We ran SevenNet-l3i5+D3(BJ) (machine-learned potential) on LaScO3 (space group P3m1) (at 4 GPa) and found that its volume is 13.4 Å³/atom. Experiment gives LaScO3 (Pnma) at ambient pressure a volume of 13.31 Å³/atom (diffraction).
We ran DFT-PBEsol on Ge₅C₇ (space group #25) and found that its volume is 11.0 Å³/atom.
When NbAg (space group Cmmm) is calculated with PET-OMAD-S (machine-learned potential), the volume is 16.9 Å³/atom.
When PbGe5 (space group I-4m2) is calculated with DFT (LDA), the volume is 24.2 Å³/atom.
When Ge₃Si₃N₈ (space group #44) is calculated with DFT-PBE, the volume is 9.3 Å³/atom.
We ran DFT-PBEsol on cubic Mg₃P₂ and found that its volume is 21.5 Å³/atom. When it is measured, the volume is 21.65 Å³/atom (diffraction).
We ran PET-OMat-S (machine-learned potential) on Ir3Ni3GeSi2 (space group P-6) (-2.25% biaxial strain in the (0001) plane) and found that its volume is 12.5 Å³/atom.
We ran DFT-PBEsol on Bi2RuVO6 (space group P4/mmm) and found that its volume is 11.8 Å³/atom.
We ran DFT-PBEsol on NaY₃S₃TeSe (space group #174) and found that its volume is 37.4 Å³/atom.
We ran PBE+D3(BJ) on W₂Se₃Te (space group #44) ((010) biaxial strain, ε = -1.5%) and found that its volume is 20.5 Å³/atom.
When FeCoNi (space group #25) is calculated with SevenNet-l3i5 (machine-learned potential), the volume is 11.1 Å³/atom.
We ran DFT-PBE on Hf₃Zr₂N₅ (space group #166) and found that its volume is 11.9 Å³/atom.
When PbZnSTe (space group #123) (under 0.5 GPa pressure) is calculated with optB88-vdW, the volume is 26.8 Å³/atom.
We ran MACE-MPA-0 (machine-learned potential) on GaAlNP (space group #25) ((010) biaxial strain, ε = +1%) and found that its volume is 15.5 Å³/atom.
When BiCoO2S (space group Pmm2) (at 1.5 GPa) is calculated with rev-vdW-DF2, the volume is 14.6 Å³/atom.
When V₂MnSi (space group #225) is calculated with DFT-PBEsol, the volume is 12.0 Å³/atom.
We ran DFT (LDA) on rutile-type ZnF₂ (ε_[001] = -1.5%, uniaxial) and found that its volume is 11.2 Å³/atom. Experimentally, unstrained ZnF2 (P42/mnm) has a volume of 11.56 Å³/atom (293 K, diffraction).
When Pb₃Co₂Ge₄O₁₄ (space group #1) is calculated with PBE+U, the volume is 14.1 Å³/atom.
When hcp Fe (space group P63/mmc) is calculated with DFT-r2SCAN, the volume is 9.9 Å³/atom. Measurements on Fe (Im-3m) find a volume of 11.77 Å³/atom (300 K, diffraction).
When 3R-MoSSe (space group #160) is calculated with GFN1-xTB (tight binding) (remark: doubtful: it relaxed to a cell whose proportions differ from the given one's by over 8%), the volume is 18.6 Å³/atom.
We ran PET-OMAD-S (machine-learned potential) on LiOsO3 (space group R-3c) (-0.75% biaxial strain in the (0001) plane) and found that its volume is 9.7 Å³/atom.
When NiRhAl₂ (space group #123) is calculated with DFT-PBEsol, the volume is 12.5 Å³/atom.
When Fe₂N (space group #162) is calculated with DFT-PBEsol, the volume is 9.1 Å³/atom. Experiment gives it a volume of 9.75 Å³/atom (diffraction).
We ran PET-MAD-S 1.6 (machine-learned potential) on WMo₂N₃ (space group #164) ((0001) biaxial strain, ε = -0.8%) and found that its volume is 9.9 Å³/atom.